First-principles data

HSE06 predicts that V4NiGa in Cmmm has a computed bandgap energy of 0.00 eV.

r2SCAN gives MgCd4Te5 in I-4 a computed bandgap energy of 1.54 eV.

HSE06 gives rhombohedral Al2O3 in R3m (+3% (0001) biaxial strain) a computed bandgap energy of 5.47 eV. As measured, unstrained Al2O3 (sapphire, R-3c) has a band gap of 9.25 eV.

r2SCAN predicts that cubic NbO in Pm-3m (pressure: 10 GPa) has a computed bandgap energy of 0.00 eV. Measurements on NbO (NaCl type, Pm-3m) at ambient pressure find a band gap of 0 eV (a metal, no gap).

PBEsol predicts that Sr2GeS4 in P21/m has a computed bandgap energy of 2.18 eV.

HSE06 predicts that CsAgPo in P4/nmm (+1% biaxial strain in the (001) plane) has a computed bandgap energy of 1.03 eV.

HSE06 predicts that orthorhombic Sc2InGaN4 in Cmmm has a computed bandgap energy of 1.59 eV.

HSE12+SOC predicts that monoclinic Ba2SnS4 in P21/m has a computed bandgap energy of 3.55 eV.

HSE06 predicts that monoclinic Ga2SbAs in Cm has a computed bandgap energy of 0.66 eV. In experiments on GaAs0.5Sb0.5 (alloy, F-43m), the band gap is 0.81 eV.

HSE06 predicts that trigonal CuInS2 in P3m1 has a computed bandgap energy of 0.00 eV. In experiments on CuInS2 (chalcopyrite, I-42d), the band gap is 1.5 eV (298 K).

GFN1-xTB (tight binding) predicts that tetragonal Cu2ZnCl4 in P-42m (fixed Cu2ZnBr4 cell) has a computed bandgap energy of 2.13 eV.

HISS predicts that triclinic Sn2Ge3C5Si2 in P1 has a computed bandgap energy of 1.12 eV.

PBEsol predicts that PdSn2 in Pnnm has a computed bandgap energy of 0.00 eV. Experiment gives PdSn2 (I41/acd) a band gap of 0 eV (a metal, no gap).

LDA+U+SOC gives orthorhombic GdNi4Sn in Cmmm a computed bandgap energy of 0.00 eV.

HSE06 gives rhombohedral Ir4Cu3 in R3 (pressure: 10 GPa) a computed bandgap energy of 0.00 eV.

N12 predicts that B1 CdS has a computed bandgap energy of 0.44 eV. Experiment gives CdS (phase not stated) a band gap of 2.42 eV (direct, bulk).

HSE06 predicts that tetragonal SiP in I4mm (fixed GeP cell) has a computed bandgap energy of 0.00 eV. In the lab, unstrained SiP (Cmc21) shows a band gap of 1.71 eV.

DD-r2SCANH gives tetragonal Ga2GeSe in I-42d (pressure: 4 GPa) a computed bandgap energy of 1.54 eV.

HISS gives cubic BaSrOsH6 in F-43m a computed bandgap energy of 3.89 eV.

LDA predicts that monoclinic La2CoRh2Ni in C2/m (uniaxial [010] strain of +1.6%, laterally clamped) has a computed bandgap energy of 0.00 eV.

rev-vdW-DF2 predicts that hexagonal Ca3SeC3 in P-6m2 (+2% (0001) biaxial strain) has a computed bandgap energy of 1.18 eV.

PBE0+SOC predicts that rhombohedral Pb2CdSnSe4 in R3m has a computed bandgap energy of 0.83 eV.

HISS+SOC gives trigonal K2Ga2S3Te in P3m1 (pressure: 1 GPa) a computed bandgap energy of 0.00 eV.

N12-SX predicts that chalcopyrite CdSnSb2 (+1.2% (100) biaxial strain) has a computed bandgap energy of 0.00 eV.

PBEsol gives monoclinic Bi4As2Se3O in Cm a computed bandgap energy of 0.16 eV.

PBEsol+D3(BJ) predicts that trigonal Al2BP2As in P3m1 (-1% (10-10) biaxial strain) has a computed bandgap energy of 0.92 eV.

HSEsol gives monoclinic Au2SbSn in Pm a computed bandgap energy of 0.00 eV.

LDA+SOC predicts that W2SiGe in P2/m (on the lattice of Ti2SiGe) has a computed bandgap energy of 0.00 eV.

optB88-vdW gives zincblende GaP in F-43m a computed bandgap energy of 1.35 eV. In experiments on GaP (F-43m), the band gap is 2.24 eV (sphalerite, 298 K).

HSE06 predicts that tetragonal In2Al2AsBi3 in P-4m2 (fixed In2Al2AsSb3 cell) has a computed bandgap energy of 0.00 eV.

r2SCAN+D4 predicts that anticotunnite Li2O (+1% [010] uniaxial strain) has a computed bandgap energy of 6.57 eV. In experiments on unstrained Li2O (Fm-3m), the optical gap is 6.6 eV (optical absorption).

r2SCAN predicts that trigonal ScY3Ga2N6 in P3m1 (fixed ScIn3Ga2N6 cell) has a computed bandgap energy of 1.70 eV.